{"compound": "Sr2SeTe", "space_group": "R-3m", "method": "DFT (r2SCAN)", "volumetric mass density [g/cm³]": 4.631, "mean distance to the closest neighbouring atom [angstrom]": 3.215, "lattice parameter a [angstrom]": 4.586, "cell parameter along the c axis [angstrom]": 22.55, "Sr-site bond length averaged over the 6 nearest neighbours [angstrom]": 3.248}
{"compound": "half-Heusler ScPtSn", "experimental value": "ScPtSn (P-62c): volume = 19.13 Å³/atom (diffraction)", "method": "mBEEF", "volume [Å³ per atom]": 21.4}